Compound	Space group	Case	lab value	Functional	Remark	Result
cubic perovskite PbSnO3	-	-	PbSnO3 (Fd-3m): volume = 15.39 Å³/atom (diffraction)	PET-OMat-S (machine-learned potential)	-	volume 14.1 Å³/atom
monoclinic Ag2 Bi1 In2	No. 8	-	-	AM05	doubtful: it includes the strain energy of another functional's geometry	formation energy 0.07 eV/atom
hexagonal Ag1 Se3 Tl5	No. 189	-	-	PET-OMat-S (machine-learned potential)	without LO-TO splitting	highest zone-center phonon frequency 163 cm-1
orthorhombic Br1 N1 Zn2	No. 62	-1.2% biaxial strain in the (100) plane	-	DFT (PBE)	-	mean electron effective mass 0.22 m_e
RbAuO2	Cmcm	-	-	DFT (PBEsol)	-	longest distance from Rb to its first shell of neighbours 2.986 Å
orthorhombic Co1 F4 Ni2 O1	No. 36	-	-	PBE+U	-	lattice constant a 3.891 Å; lattice constant b 10.09 Å; lattice constant c 10.29 Å
Sr3EuSi8	R32	-	-	SevenNet-0 (machine-learned potential)	-	lowest optical phonon at the zone centre (negative if imaginary) 25.15 cm⁻¹
monoclinic Ge1 Ni1 Pt1 Si1	No. 11	-	-	r2SCAN meta-GGA	-	density of states within about 0.2 eV of the Fermi level 0.346 states/eV per atom
hcp Mg	P63/mmc	-	-	r2SCAN meta-GGA	-	density of states within about 0.2 eV of the Fermi level 0.362 states/eV per atom; mean Fermi velocity 9.767 10⁵ m/s
monoclinic ordered HfSnSe1.5S2.5	No. 8	+3% shear strain between [010] and [100]	-	optB88-vdW	-	energy relative to the unstrained cell 1.912 meV/atom; shear stress 0.826 GPa
Ge3SiC2	P3m1	-	-	DFT (PBEsol)	without LO-TO splitting	highest zone-center phonon frequency 786 cm-1
tetragonal Pb4 Se5 Sn1	No. 139	-2% biaxial strain in the (001) plane	-	LAK	-	energy relative to the unstrained cell 10.00 meV/atom; mean in-plane stress, positive in tension -2.703 GPa
rhombohedral Au1 Be1	No. 166	-	-	DFT (PBE)	doubtful: it includes the strain energy of another functional's geometry	energy relative to the P213 structure 227.2 meV/atom
LaYO3	P-3m1	-	-	DFT (PBE)	-	lattice constant a 3.819 Å; lattice constant c 12.04 Å; density 6.023 g/cm³; mean distance to the nearest neighbour 2.367 Å; shortest distance from La to its first shell of neighbours 2.321 Å; longest distance from La to its first shell of neighbours 2.716 Å
cubic Mg4 N4 V1	No. 215	-1.2% biaxial strain in the (110) plane	-	DFT (PBEsol)	-	density of states within about 0.2 eV of the Fermi level 0.330 states/eV per atom; spin polarisation near the Fermi level 98.69 %; largest spin moment on one atom 0.957 μB; energy relative to the unstrained cell 2.949 meV/atom; mean in-plane stress, positive in tension -3.191 GPa
tetragonal ordered Hf0.5Zr0.25Ti0.25Se2	No. 111	-	-	SevenNet-l3i5 (machine-learned potential)	-	volume 23.7 Å³/atom
trigonal Al10 Mo1 Ni1	No. 149	-0.5% biaxial strain in the (0001) plane	-	PET-MAD-S 1.6 (machine-learned potential)	-	energy relative to the unstrained cell 0.529 meV/atom; mean in-plane stress, positive in tension -1.154 GPa
Al1 N1	-	+1.5% biaxial strain in the (0001) plane	unstrained Al1 N1 (wurtzite, P63mc): band gap = 6.1 eV (0 K)	GW (G0W0 from PBE)	-	theoretical smallest direct gap 5.161 eV
rhombohedral ordered Sn0.2Ge0.8Se0.2Te0.8	No. 160	-	-	LAK	-	theoretical smallest direct gap 0.643 eV
W4SeTe7	P3m1	-2% uniaxial strain along [1-100]	-	rev-vdW-DF2	doubtful	mean electron effective mass 0.45 m_e
Cu3Ag3Sn2	R3m	-	-	DFT-LDA	-	volume 15.6 Å³/atom
AuCrSiO4	Pnma	-	-	PBE+U	-	lattice constant a 10.79 Å; lattice constant b 5.927 Å; lattice constant c 5.201 Å
cubic N4 Ti1 Y3	No. 221	-	-	DFT (PBE)	-	formation energy -1.56 eV/atom
monoclinic ordered InGa0.5Al0.5O3	No. 8	-1% biaxial strain in the (001) plane	-	DFT (PBEsol)	-	energy relative to the unstrained cell 1.872 meV/atom; mean in-plane stress, positive in tension -2.239 GPa